Rb3KLi2Fe2F12 (space group Pn-3m); r2SCAN, Reuss's bound at 300 K; r2SCAN Reuss-averaged bulk modulus at room temperature 41.4 GPa
beryllium silicate (space group I-4); r2SCAN, Reuss's bound at 300 K; r2SCAN Reuss-averaged bulk modulus at room temperature 153.1 GPa [expt.: Be2SiO4 (R-3): bulk modulus 201 GPa (high-pressure X-ray diffraction)]
As3GeMn2 (space group Imm2); r2SCAN, Reuss's bound at 300 K; r2SCAN Reuss-averaged bulk modulus at room temperature 58.6 GPa
LiNi3 (space group Pm-3m); r2SCAN, Reuss's bound at 300 K; r2SCAN Reuss-averaged bulk modulus at room temperature 137.2 GPa
KNa4Ca4(AsO4)4F (space group I-4); r2SCAN, Reuss's bound at 300 K; r2SCAN Reuss-averaged bulk modulus at room temperature 63.6 GPa
AlNbZr2 (space group Cmcm); r2SCAN, Reuss's bound at 300 K; r2SCAN Reuss-averaged bulk modulus at room temperature 114.2 GPa
fcc cobalt; r2SCAN, Reuss's bound at 300 K; r2SCAN Reuss-averaged bulk modulus at room temperature 200.9 GPa [expt.: bulk modulus 187 GPa (fcc)]
Au3Dy3Sb4 (space group I-43d); r2SCAN, Reuss's bound at 300 K; r2SCAN Reuss-averaged bulk modulus at room temperature 84.2 GPa
AlCoGa4 (space group I4/mcm); r2SCAN, Reuss's bound at 300 K; r2SCAN Reuss-averaged bulk modulus at room temperature 93.5 GPa
MgCu9Sn2 (space group P-4m2); r2SCAN, Reuss's bound at 300 K; r2SCAN Reuss-averaged bulk modulus at room temperature 112.0 GPa
lithium azide (space group C2/m); r2SCAN, Reuss's bound at 300 K; r2SCAN Reuss-averaged bulk modulus at room temperature 27.4 GPa [expt.: bulk modulus 19.1 GPa (equation of state)]
Al3Re4 (space group P4/nmm); r2SCAN, Reuss's bound at 300 K; r2SCAN Reuss-averaged bulk modulus at room temperature 242.3 GPa
Ni2Os4Sc3 (space group Cmcm); r2SCAN, Reuss's bound at 300 K; r2SCAN Reuss-averaged bulk modulus at room temperature 202.7 GPa
gallium vanadate (space group P2/c); r2SCAN, Reuss's bound at 300 K; r2SCAN Reuss-averaged bulk modulus at room temperature 11.8 GPa
B2CTm (space group R-3m); r2SCAN, Reuss's bound at 300 K; r2SCAN Reuss-averaged bulk modulus at room temperature 160.1 GPa
gamma-CuTi; r2SCAN, Reuss's bound at 300 K; r2SCAN Reuss-averaged bulk modulus at room temperature 138.7 GPa
lanthanum niobate (space group P21/c); r2SCAN, Reuss's bound at 300 K; r2SCAN Reuss-averaged bulk modulus at room temperature 121.0 GPa [expt.: LaNbO4 (C2/c): bulk modulus 111 GPa (high-pressure study to 3.3 GPa)]
ScAsO4 (space group Cmmm); r2SCAN, Reuss's bound at 300 K; r2SCAN Reuss-averaged bulk modulus at room temperature 189.3 GPa
Rb6CaF8 (space group Fm-3m); r2SCAN, Reuss's bound at 300 K; r2SCAN Reuss-averaged bulk modulus at room temperature 25.5 GPa
B20Th3Y5 (space group P1); r2SCAN, Reuss's bound at 300 K; r2SCAN Reuss-averaged bulk modulus at room temperature 131.4 GPa
N2O3Ti3 (space group Cmcm); r2SCAN, Reuss's bound at 300 K; r2SCAN Reuss-averaged bulk modulus at room temperature 187.1 GPa
AuGe2 (space group Pbca); r2SCAN, Reuss's bound at 300 K; r2SCAN Reuss-averaged bulk modulus at room temperature 86.9 GPa
cobalt dioxide (space group Pnma); r2SCAN, Reuss's bound at 300 K; r2SCAN Reuss-averaged bulk modulus at room temperature 123.2 GPa
calcite-type ScBO3 (space group R-3c); r2SCAN, Reuss's bound at 300 K; r2SCAN Reuss-averaged bulk modulus at room temperature 164.5 GPa [expt.: bulk modulus 166 GPa (synchrotron powder XRD in a diamond anvil cell at room temperature)]
Ni3P2 (space group C2/m); r2SCAN, Reuss's bound at 300 K; r2SCAN Reuss-averaged bulk modulus at room temperature 155.4 GPa
V3Cr3GaGe (space group Ia-3); r2SCAN, Reuss's bound at 300 K; r2SCAN Reuss-averaged bulk modulus at room temperature 98.5 GPa
CaPdO3 (space group Cmcm); r2SCAN, Reuss's bound at 300 K; r2SCAN Reuss-averaged bulk modulus at room temperature 151.6 GPa
Pt6Si5 (space group P21/m); r2SCAN, Reuss's bound at 300 K; r2SCAN Reuss-averaged bulk modulus at room temperature 186.6 GPa
AlMn3V4 (space group R3m); r2SCAN, Reuss's bound at 300 K; r2SCAN Reuss-averaged bulk modulus at room temperature 92.5 GPa
L12 FeNi3; r2SCAN, Reuss's bound at 300 K; r2SCAN Reuss-averaged bulk modulus at room temperature 202.3 GPa
magnesium orthosilicate (space group P-3m1); r2SCAN, Reuss's bound at 300 K; r2SCAN Reuss-averaged bulk modulus at room temperature 114.7 GPa [expt.: Mg2SiO4 (Pnma): bulk modulus 127 GPa]
Nb3VNi2 (space group Fmm2); r2SCAN, Reuss's bound at 300 K; r2SCAN Reuss-averaged bulk modulus at room temperature 178.7 GPa